According to AM05, ScZrMn4 [No. 216] has an atomic volume of 14 A^3/atom.
At the PET-OMat-S (machine-learned potential) level, Y3GaAlN5 [No. 160] shows an atomic volume of 15 A^3/atom.
At the r2SCAN meta-GGA level, KAgF2 [No. 194] shows an atomic volume of 16 A^3/atom.
Experiment gives unstrained NbRu2Al (Fm-3m) a volume of 14.43 Å³/atom (diffraction). According to DFT-LDA, L21 NbRu2Al (ε_[001] = +1.6%, uniaxial) has an atomic volume of 14 A^3/atom.
According to r2SCAN-L, Mg2NbAu3 [No. 123] has an atomic volume of 18 A^3/atom.
According to WC, Si2GeSn [No. 156] (under biaxial strain of -3% in the (10-10) plane) has an atomic volume of 23 A^3/atom.
At the r2SCAN meta-GGA level, CaHN [No. 40] shows an atomic volume of 11 A^3/atom.
At the DFT (PBEsol) level, LiYS2 [R-3m] shows an atomic volume of 20 A^3/atom.
At the TPSS level, AlPtCu4 [F-43m] shows an atomic volume of 13 A^3/atom.
At the r2SCAN meta-GGA level, CdHg4SSeTe3 [No. 8] shows an atomic volume of 32 A^3/atom.
According to optB88-vdW, 3R-niobium(IV) sulfide has an atomic volume of 20 A^3/atom.
At the revTPSS level, InGaPSb [No. 25] shows an atomic volume of 27 A^3/atom.